DFT results

Al4TeSe2S in P3m1, trigonal, biaxially strained by -0.75% in the (0001) plane
functional: PBE+D3(BJ)
remark: without LO-TO splitting
highest-frequency Γ mode without LO–TO splitting: 465 1/cm

2H-CuGaO2
functional: GGA-PBEsol
remark: without LO-TO splitting
highest-frequency Γ mode without LO–TO splitting: 749 1/cm
experiment: CuGaO2 (rhombohedral delafossite, R-3m): highest zone-centre phonon = 729 cm⁻¹ (Raman spectroscopy)

Mg2AlTaO6 in Fm-3m
functional: GGA-PBE
remark: without LO-TO splitting
highest-frequency Γ mode without LO–TO splitting: 935 1/cm

cubic Ag2O, -0.75% [110] uniaxial strain
functional: PET-MAD-S 1.6 (machine-learned potential)
remark: without LO-TO splitting
highest-frequency Γ mode without LO–TO splitting: 544 1/cm
experiment: unstrained Ag2O (Pn-3m): highest zone-centre phonon = 540 cm⁻¹ (powder, 300 K, far-infrared absorption)

CuPt-ordered InGaAs2, -1.5% biaxial (0001) strain at constant perpendicular cell length
functional: GGA-PBEsol
remark: without LO-TO splitting
highest-frequency Γ mode without LO–TO splitting: 259 1/cm

trigonal Te in P3121
functional: GGA-PBE
remark: without LO-TO splitting
highest-frequency Γ mode without LO–TO splitting: 130 1/cm
experiment: highest zone-centre phonon = 141 cm⁻¹ (Raman at room temperature)

zincblende GaN in F-43m, cubic, P = 3 GPa
functional: GFN1-xTB (tight binding)
remark: without LO-TO splitting
highest-frequency Γ mode without LO–TO splitting: 428 1/cm
experiment: GaN (F-43m) at ambient pressure: highest zone-centre phonon = 552 cm⁻¹

WMoTe4 in Pmmn, orthorhombic, -1.5% [001] uniaxial strain
functional: rVV10
remark: without LO-TO splitting
highest-frequency Γ mode without LO–TO splitting: 267 1/cm

TiCrB3 in Cmcm
functional: SevenNet-0 (machine-learned potential)
remark: without LO-TO splitting
highest-frequency Γ mode without LO–TO splitting: 1014 1/cm

RuCo2Si6 in P-3m1, trigonal
functional: SevenNet-0 (machine-learned potential)
remark: without LO-TO splitting
highest-frequency Γ mode without LO–TO splitting: 369 1/cm

In2GaPAs2 in Immm, orthorhombic
functional: PET-OMat-S (machine-learned potential)
remark: without LO-TO splitting
highest-frequency Γ mode without LO–TO splitting: 206 1/cm

Al2PAs in R3m, on the lattice of Ga2PAs
functional: GGA-PBE
remark: without LO-TO splitting
highest-frequency Γ mode without LO–TO splitting: 406 1/cm